Q: What does GGA-PBE give for Sn2CuAg5 in #6?
A: The ΔE_f is 0.01 eV/atom.

Task: estimate the GGA-PBE result for ordered MnRhSb0.5As1.5 in #6.
Answer: ΔE_f -0.30 eV/atom

Task: estimate the GGA-PBEsol result for TaWCSi in #160.
Answer: ΔE_f -0.19 eV/atom

Q: What does r²SCAN give for ilmenite-type sodium metaniobate in #148?
A: The ΔE_f is -2.80 eV/atom.
Experimentally, NaNbO3 (Pbcm) has a formation enthalpy of -1315.9 kJ/mol, or -2.7277 eV/atom (298 K).

Q: What does SevenNet-0 (machine-learned potential) give for TiRbOSe in #25 (remark: doubtful: it relaxed to a cell whose proportions differ from the given one's by over 8%)?
A: The ΔE_f is -1.66 eV/atom.

Q: What does r²SCAN give for Hf2PbBaO6 in #123?
A: The ΔE_f is -3.19 eV/atom.

Task: estimate the MS2 result for rutile (titanium(IV) oxide) (remark: doubtful: it includes the strain energy of another functional's geometry).
Answer: ΔE_f -3.13 eV/atom
Measurements on it find a formation enthalpy of -943.9 kJ/mol (298 K, CODATA review of thermochemical data).

Q: What does GGA-PBE give for CdZnSb2O7 in #74 (remark: doubtful: it includes the strain energy of another functional's geometry)?
A: The ΔE_f is -1.24 eV/atom.